Q: What does r2SCAN meta-GGA give for Zn_Li in lithium scandium titanium oxide (LiScTi2O6) (Pmc2_1) (1 out of 4)?
A: The net spin moment of the cell is 1 μB and the largest spin moment on one atom is 0.144 μB.

Q: What does HSE06 hybrid DFT give for a neutral O interstitial in Heusler ZrAu2In (Fm-3m) (32-atom cell, from the pure elements) (remark: doubtful: it includes the strain energy of another functional's geometry)?
A: The formation energy is -0.68 eV.

Task: estimate the DFT (PBEsol) result for the (100) surface of SnGe2Si2 (C2/m) (10.1 Å film, hydrogen-capped).
Answer: electron affinity 3.87 eV

Task: estimate the r²SCAN-L result for Ga_Sn in intermetallic LiScPdSn (F-43m) (1 out of 8) (remark: doubtful: the cell isn't fully relaxed).
Answer: substitution energy 0.38 eV

Task: estimate the DFT (PBEsol) result for a (010) thin film of manganese palladium telluride (MnPdTe4) (approximately 8 Å in thickness, {11-20}-oriented in the parent hexagonal frame, iron in place of the outermost manganese).
Answer: work function 4.75 eV

Q: What does r2SCAN meta-GGA give for Lu_Ba (site 1 of 2) in 4H-BaCrO3 (1 out of 8) (remark: not the ground state; doubtful: the result may have an error that comes from the set-up or the analysis)?
A: The mean distance from the doped site to its 12 nearest neighbours is 2.834 Å.

Q: What does HSE06 hybrid DFT give for the (010) surface plane of TmSeO3Cl (Pnma) (t_film = 6.9 Å)?
A: The calculated band gap is 4.51 eV.

In experiments on In0.75Ga0.25P (P63mc), the band gap is 1.6 eV (nanostructure, 10 K, photoluminescence assigned to band-to-band emission).
Task: estimate the r²SCAN+D3(BJ) result for In3GaP4 (Pm).
Answer: calculated widest gap near the Fermi level 1.129 eV and calculated gap between filled and empty levels 1.129 eV

Task: estimate the PBE0 result for a neutral H vacancy in LiH3N3C3O3Cl (R3m) (28-atom cell).
Answer: calculated gap between filled and empty levels 3.336 eV, net spin moment of the cell 1 μB and largest spin moment on one atom 0.457 μB

Task: estimate the BLYP result for In_Mg in intermetallic MgYAu2 (Fm-3m) (1 out of 8) (remark: doubtful: it includes the strain energy of another functional's geometry).
Answer: substitution energy 0.53 eV

Task: estimate the DFT (PBEsol) result for intermetallic Au2Ag7InSn2 (P3m1).
Answer: density of states within about 0.4 eV of the Fermi level 0.296 states/eV per atom

Q: What does r2SCAN meta-GGA give for V_Ti^{×} (next to 4 Ti and 12 Zn) in intermetallic ZrTi3Zn8 (P3m1) (36-atom supercell)?
A: The mean outward shift of the defect site's first shell of neighbours is 0.003 Å and the largest shift of a host atom is 0.061 Å.

Task: estimate the HSE06 hybrid DFT result for W_Se^{×} (site 2 of 4) in niobium tungsten molybdenum selenide (NbWMo2Se8) (Imm2) (24-atom supercell).
Answer: density of states within about 0.4 eV of the Fermi level 0.338 states/eV per atom

Q: What does optPBE-vdW give for the (11-20) surface plane of intermetallic ZrAuGa (P6_3mc) (t_film = 4.4 Å) (remark: doubtful)?
A: The density of states within about 0.2 eV of the Fermi level is 0.930 states/eV per atom.

Task: estimate the r2SCAN meta-GGA result for the (001) surface plane of calcium nickel antimonide (CaNi4Sb2) (P4_2/mnm) (t_film = 9.8 Å).
Answer: calculated band gap 0.00 eV

Q: What does r2SCAN meta-GGA give for lead indium gallium oxide (Pb2In3GaO8) (R-3m)?
A: The hole mass (harmonic mean over directions) is 1.092 m_e and the energy of mixing from PbIn2O4 and PbGa2O4 in the Fd-3m structure is -13.53 meV/atom.

Task: estimate the HSE06 hybrid DFT result for O_N (site 2 of 8) in indium gallium aluminum nitride (In5Ga2AlN8) (P3m1) (1 out of 24).
Answer: calculated widest gap near the Fermi level 0.491 eV and calculated gap between filled and empty levels 0.000 eV

As measured, CdO (Fm-3m) has a volume of 12.95 Å³/atom (diffraction).
Q: What does DFT (PBEsol) give for rock-salt CdO?
A: The volume is 12.9 Å³/atom.

Task: estimate the PBEsol+D3 result for the (010) surface plane of barium bismuth oxide (Ba5Bi2O2) (C2/m) (t_film = 8.3 Å).
Answer: ionization energy 1.62 eV

Task: estimate the HISS result for the (110) surface plane of intermetallic Ca2ZnGa6 (C2/m) (t_film = 15.1 Å).
Answer: density of states within about 0.2 eV of the Fermi level 0.277 states/eV per atom

Q: What does r2SCAN meta-GGA give for Bi_Sb in platinum tin antimonide (Pt5SnSb) (P4/mmm) (1 out of 4)?
A: The substitution energy is 1.05 eV.

Q: What does HSE06 hybrid DFT give for intermetallic La5Pd2Al (Fmmm)?
A: The density of states within about 0.4 eV of the Fermi level is 0.862 states/eV per atom.

Task: estimate the vdW-DF3-opt2 result for the (10-10) surface of Pt2NiAl4 (R-3m) (6.0 Å film).
Answer: work function 4.51 eV

Q: What does DFT-LDA give for Cl substituting for C in Mo4InGeC2 (P-6m2) (1 in 8) (remark: doubtful: it includes the strain energy of another functional's geometry)?
A: The substitution energy is 2.76 eV.

Q: What does vdW-DF-cx give for nickel selenide (Ni2Se3) (R-3c)?
A: The density of states within about 0.4 eV of the Fermi level is 0.614 states/eV per atom.

Task: estimate the r2SCAN meta-GGA result for Sb_Sn (site 2 of 4) in Sn4SiGe5 (Cm) (1 out of 12).
Answer: substitution energy 0.63 eV

Task: estimate the WC result for the (10-10) surface plane of cadmium zinc selenide (Cd2ZnSe3) (P31m) (t_film = 6.3 Å) (remark: doubtful: it includes the strain energy of another functional's geometry).
Answer: surface energy 0.39 J/m2

Q: What does r²SCAN+SOC give for the (0001) surface of Pt7Ag2 (P-31m) (6.9 Å film) (remark: doubtful)?
A: The density of states within about 0.2 eV of the Fermi level is 1.221 states/eV per atom.

Q: What does rMS-RPBEl give for Cl_F (3-fold site) in sodium thorium fluoride (Na2ThF6) (P321) (1 out of 18) (remark: doubtful: it includes the strain energy of another functional's geometry)?
A: The substitution energy is 2.31 eV.

Q: What does HISS give for Te_I in NpOI (P4/nmm) (1 out of 8)?
A: The net spin moment of the cell is 31 μB and the largest spin moment on one atom is 3.445 μB.

Q: What does HISS give for the (11-20) surface plane of magnesium yttrium aluminum germanide (MgYAlGe2) (P3m1) (t_film = 8.5 Å) (remark: doubtful: it includes the strain energy of another functional's geometry)?
A: The surface energy is 1.09 J/m2.

Q: What does BEEF-vdW give for the (110) surface of SrZnGa2 (Cmcm) (8.5 Å film) (remark: doubtful: it includes the strain energy of another functional's geometry)?
A: The surface energy is 0.67 J/m2.